DFT results

GeBiSbTe4, Te-site As (next to 3 Bi and 3 Sb) in a sheet, 25% As by HSE06 hybrid DFT => calculated maximum gap around the Fermi energy 0.789 eV, calculated occupied-unoccupied gap 0.000 eV
trigonal SnGe2SSe2 (P3m1) by DFT (PBEsol) (remark: doubtful: the k-points may have missed a band edge, or a crossing of bands) => calculated maximum gap around the Fermi energy 0.211 eV, calculated occupied-unoccupied gap 0.211 eV
trigonal CdZn3S3Te (P3m1), Te-site Se, 1 in 4 by DFT (PBEsol) => calculated maximum gap around the Fermi energy 0.393 eV, calculated occupied-unoccupied gap 0.393 eV
hexagonal ordered W0.5Mo0.5S2 (P-6m2) by PBE+D3(BJ) => calculated maximum gap around the Fermi energy 0.792 eV, calculated occupied-unoccupied gap 0.792 eV [experimental value: W0.5Mo0.5S2 (alloy, P63/mmc): band gap 1.4 eV (photoluminescence at ambient conditions)]
tetragonal ReNCl4 (I4) by PBE0 (remark: doubtful) => calculated maximum gap around the Fermi energy 2.492 eV
Mg2CdZnO4 (Amm2) by PBE+U => calculated maximum gap around the Fermi energy 1.655 eV, calculated occupied-unoccupied gap 1.655 eV
tetragonal HfZrSi2O8 (I-4m2), Si-site Ga (site 1 of 2), 1 in 6 by DFT (PBEsol) (remark: doubtful: the moment doesn't fit the electron count, so bands are partly filled on this k-mesh) => calculated maximum gap around the Fermi energy 4.614 eV, calculated occupied-unoccupied gap 0.000 eV
trigonal ordered Sn0.5Si0.5C (P3m1), neutral Sn vacancy (site 2 of 3), 36-atom cell by HSE06 hybrid DFT (remark: doubtful: the moment doesn't fit the electron count, so bands are partly filled on this k-mesh) => calculated maximum gap around the Fermi energy 0.614 eV, calculated occupied-unoccupied gap 0.000 eV, net spin magnetisation per cell 1.127 Bohr magnetons, maximum site-projected spin moment 0.392 Bohr magnetons
monoclinic Ba2ZrTiO6 (Cm) by r2SCAN+rVV10 => calculated maximum gap around the Fermi energy 2.864 eV, calculated occupied-unoccupied gap 2.864 eV [experimental value: Ba2ZrTiO6 (alloy, Pm-3m): band gap 3.3 eV (diffuse reflectance)]
glaserite-type K3NaCr2O8, neutral Cr vacancy, 28-atom cell by DFT (PBE) => calculated maximum gap around the Fermi energy 1.836 eV, calculated occupied-unoccupied gap 1.836 eV
rock-salt NaF (Fm-3m), neutral Li interstitial, 32-atom cell by DFT-LDA => calculated maximum gap around the Fermi energy 5.942 eV, calculated occupied-unoccupied gap 0.000 eV [experimental value: undoped NaF (Fm-3m): band gap 11.5 eV (approximate)]
rhombohedral BiAlO3 (R3c) by r2SCAN+rVV10 => calculated maximum gap around the Fermi energy 3.286 eV, calculated occupied-unoccupied gap 3.286 eV
rhombohedral Sc2GaAlO6 (R3), neutral Al vacancy, 40-atom cell by HSE03 => calculated maximum gap around the Fermi energy 3.964 eV, calculated occupied-unoccupied gap 1.467 eV, net spin magnetisation per cell 3 Bohr magnetons, maximum site-projected spin moment 0.582 Bohr magnetons
monoclinic InI (C2/c), In-site Zn, 1 in 14 by r2SCAN meta-GGA => calculated maximum gap around the Fermi energy 0.867 eV, calculated occupied-unoccupied gap 0.000 eV
2H-WSe2 (P6_3/mmc), neutral interstitial O, 24-atom cell by PBE+D3(BJ) => calculated maximum gap around the Fermi energy 0.776 eV, calculated occupied-unoccupied gap 0.776 eV [experimental value: WSe2 (P63/mmc): band gap 1.2 eV (n-type)]
akimotoite (MgSiO3), neutral interstitial H, 40-atom cell by PBE+D3 => calculated maximum gap around the Fermi energy 5.603 eV, calculated occupied-unoccupied gap 0.000 eV [experimental value: undoped MgSiO3 (enstatite, Pbca): band gap 8.8 eV (300 K, normal-incidence specular reflectance)]
tetragonal ordered Hf0.5Zr0.5O2 (P-4m2), neutral O vacancy (next to 2 Zr), 24-atom cell by HSE06@PBE => calculated maximum gap around the Fermi energy 3.726 eV, calculated occupied-unoccupied gap 2.065 eV
orthorhombic ordered GaP0.75As0.25 (Amm2), neutral Ga vacancy (next to 4 P), 32-atom cell by PBEsol0 (remark: doubtful) => calculated maximum gap around the Fermi energy 1.440 eV, net spin magnetisation per cell 1 Bohr magnetons [experimental value: GaP0.75As0.25 (alloy, F-43m): band gap 2.12 eV (300 K, indirect, single-crystal epitaxial film, optical measurement)]
Sc4SSe3Te2, Te-site Br in a sheet, 1 in 4 by DFT-LDA => calculated maximum gap around the Fermi energy 0.285 eV, calculated occupied-unoccupied gap 0.000 eV
rhombohedral ordered In0.4Ga0.6P (R3m) by PBE0+D4 => calculated maximum gap around the Fermi energy 2.369 eV, calculated occupied-unoccupied gap 2.369 eV [experimental value: In0.4Ga0.6P (alloy, F-43m): optical gap 1.85 eV (continuous film 3-3.5 nm thick on GaP(111), ion-implanted and annealed, light absorption edge extrapolation)]
YGe2SbTe5 (P3m1) by rev-vdW-DF2 => calculated maximum gap around the Fermi energy 0.500 eV, calculated occupied-unoccupied gap 0.500 eV
orthorhombic Ba2OI2 (Ibam), I-site Se, 25% Se by HSE06@PBE => calculated maximum gap around the Fermi energy 2.517 eV, calculated occupied-unoccupied gap 1.072 eV, net spin magnetisation per cell 1 Bohr magnetons, maximum site-projected spin moment 0.303 Bohr magnetons
rhombohedral ordered Ge0.375Si0.625 (R3m), Ge-site Sb (site 3 of 3), 1 in 12 by PW91 => calculated maximum gap around the Fermi energy 0.464 eV, calculated occupied-unoccupied gap 0.000 eV
wurtzite-derived ZnSiN2, Si-site Ge, 1 in 8 by HSE06@PBE => calculated maximum gap around the Fermi energy 4.493 eV, calculated occupied-unoccupied gap 4.493 eV
AlAs by HSEsol => calculated maximum gap around the Fermi energy 2.093 eV, calculated occupied-unoccupied gap 2.093 eV [experimental value: band gap 2.16 eV (cubic, indirect)]
monoclinic LuScSi2O7 (C2), neutral Lu interstitial, 33-atom cell by HSE06+D3(BJ) => calculated maximum gap around the Fermi energy 4.556 eV, calculated occupied-unoccupied gap 1.077 eV, net spin magnetisation per cell 1 Bohr magnetons, maximum site-projected spin moment 0.217 Bohr magnetons
trigonal ordered Cd0.375Zn0.625S (P3m1), S-site Cl (site 4 of 8), 4.17% Cl by HSE06 hybrid DFT => calculated maximum gap around the Fermi energy 1.613 eV, calculated occupied-unoccupied gap 0.000 eV
trigonal SnSi5C6 (P3m1) by HSE06 hybrid DFT => calculated maximum gap around the Fermi energy 1.580 eV, calculated occupied-unoccupied gap 1.580 eV
rhombohedral ordered Ga1.5Al0.5O3 (R3), neutral O vacancy (site 1 of 2), 40-atom cell by HSE06@PBE => calculated maximum gap around the Fermi energy 3.542 eV, calculated occupied-unoccupied gap 3.542 eV [experimental value: Ga1.5Al0.5O3 (alloy, monoclinic beta, C2/m): band gap 5.15 eV (film, XPS energy loss onset)]
monoclinic GeSiN2O (Cm) by mBJ => calculated maximum gap around the Fermi energy 5.378 eV, calculated occupied-unoccupied gap 5.378 eV
trigonal In3GaSe2S2 (P3m1) by PBE+D3(BJ) => calculated maximum gap around the Fermi energy 0.510 eV, calculated occupied-unoccupied gap 0.510 eV
As5SbSe2Te7 (P3m1) by HSEsol => calculated maximum gap around the Fermi energy 0.216 eV, calculated occupied-unoccupied gap 0.216 eV